Calculated properties

moganite (silicon dioxide) [No. 15], (010) biaxial strain, ε = +1%; DFT (PBEsol) (remark: without LO-TO splitting); ω_max(Γ): 1173 cm-1; vs experiment: unstrained SiO2 (P42/mnm): highest zone-centre phonon = 966.2 cm⁻¹ (Raman)
AuLiCl2 [No. 122]; r2SCAN meta-GGA (remark: without LO-TO splitting); ω_max(Γ): 355 cm-1
In3CuSb2Te2 [No. 115], [100] axis strained by -3%, remaining dimensions unchanged; DFT (PBEsol) (remark: without LO-TO splitting); ω_max(Γ): 189 cm-1
RuV2Ti [No. 216], at 9 GPa; PET-OMat-S (machine-learned potential) (remark: without LO-TO splitting); ω_max(Γ): 292 cm-1
TlCr2 [No. 139]; PET-OMat-S (machine-learned potential) (remark: without LO-TO splitting); ω_max(Γ): 234 cm-1
Ga2Al3P4As [Imm2], at 8 GPa; DFT-LDA (remark: without LO-TO splitting); ω_max(Γ): 504 cm-1
Li6NI3 [P-3m1]; DFT (PBEsol) (remark: without LO-TO splitting); ω_max(Γ): 696 cm-1
IrAuO2 [No. 194]; SevenNet-l3i5 (machine-learned potential) (remark: without LO-TO splitting); ω_max(Γ): 604 cm-1
ScPdCuSn [F-43m]; DFT (PBEsol) (remark: without LO-TO splitting); ω_max(Γ): 220 cm-1
ordered Ga0.5Al0.5N [No. 59], at 2 GPa; r2SCAN meta-GGA (remark: without LO-TO splitting); ω_max(Γ): 713 cm-1
BaCu2SiS4 [I-42m], on the lattice of SrCu2SiS4; DFT (PBEsol) (remark: without LO-TO splitting); ω_max(Γ): 535 cm-1
HfTiMo2 [Fm-3m]; SevenNet-0 (machine-learned potential) (remark: without LO-TO splitting); ω_max(Γ): 146 cm-1